When lead fluoride (PbF4) (space group I4/mmm) (at a pressure of 8 GPa) is calculated with HSEsol, the theoretical VBM–CBM gap is 3.67 eV.
When scandium iron telluride (ScFeTe3) (space group Pm-3m) is calculated with AM05, the electronic density of states near the Fermi level (within about 0.2 eV) is 1.583 states/eV per atom, the spin polarization around the Fermi energy is -54.62 % and the maximum spin magnetic moment on a single atom is 2.244 μB.
We ran DFT-r2SCAN on hafnium titanium selenide (Hf2TiSe6) (space group P-3m1) (remark: doubtful: it includes the strain energy of another functional's geometry) and found that its E_form is -1.46 eV per atom.
We ran PBE0@PBE on barium strontium zirconium oxide (BaSrZr2O6) (space group P4/mmm) and found that its theoretical lowest direct bandgap is 6.102 eV.
We ran DFT-PBE on B2 CsCl (under biaxial strain of +1% in the (001) plane) (remark: without LO-TO splitting) and found that its top zone-centre optical mode is 71 1/cm. When CsCl (Pm-3m) is measured, the highest zone-centre phonon is 101 cm⁻¹ (film, far-infrared transmission).
We ran PET-OMAD-S+D3(BJ) (machine-learned potential) on Al4Te2SeS (space group P3m1) and found that its lowest zone-center optical phonon frequency (negative if imaginary) is 26.75 1/cm.
When barium mercury hydride (Ba2HgH6) (space group I4/mmm) is calculated with PET-OMAD-S (machine-learned potential), the lowest zone-center optical phonon frequency (negative if imaginary) is -196.8 1/cm.
When cubic LaAlO3 (space group Pm-3m) (+2% uniaxial strain along [110], other dimensions held) is calculated with PBE+D4, the theoretical VBM–CBM gap is 3.11 eV. When unstrained LaAlO3 (phase not stated) is measured, the band gap is 5.8 eV.